Calculations on Mg2Sc6O (Fm-3m) with HSE06 yield a cell volume per atom of 21.0 Å^3/atom.
With r2SCAN+D3(BJ), we obtain for SnO (Cmce) a cell volume per atom of 17.7 Å^3/atom. Measurements on SnO (P4/nmm) find a volume of 17.48 Å³/atom (diffraction).
Calculations on Cu₂CdGeTe₄ (Fmm2) with r2SCAN yield a cell volume per atom of 28.7 Å^3/atom.
Calculations on TaCrW2C3 (R3m) with r2SCAN yield a cell volume per atom of 11.0 Å^3/atom.